First-principles data

formula  symmetry  case  method  calculated band gap [eV]  observed
HfZrO4  P21/m  (010) slab, 5.4 Å thick film  HSE06@PBE  5.57  -
θ-Al2O3  C2/m  -  DFT (PBEsol)  4.18  band gap 7.4 eV (θ)
TiAu4  I4/m  (001) slab, 4.0 Å thick film  DFT (PBEsol)  0.00  -
Ba2ZrSnO6  P4/mmm  -  HSE06@PBE  5.39  BaZr0.5Sn0.5O3 (alloy, Pm-3m): band gap 4.2 eV (UV-vis diffuse reflectance at room temperature)
HfTiS4  P21212  -  DFT (PBE)  0.53  -
Ga2PAs  Pmn21  -  AM05  1.04  Ga2PAs (alloy, F-43m): band gap 2.0 eV (300 K)
Si2N2O  Cmc21  (010) surface, 11.0 Å film  RPBE  3.26  -
wurtzite ZnSe  P63mc  (10-10) surface, 14.0 Å film  DFT (PBE)  1.54  bulk ZnSe (wurtzite, P63mc): band gap 2.8 eV
HfO2  P42/nmc  (100) slab, 7.2 Å thick film  DFT (PBE)  3.83  bulk HfO2 (monoclinic, P21/c): band gap 5.8 eV
K2CdZnBi2  P-6m2  -  DFT (PBE)  0.00  -
HfSiC2  P3m1  (11-20) slab, 10.0 Å thick film  HSE06@PBE  2.07  -
CdSiBi2  I-42d  (110) slab, 4.6 Å thick film  HSEsol  0.80  -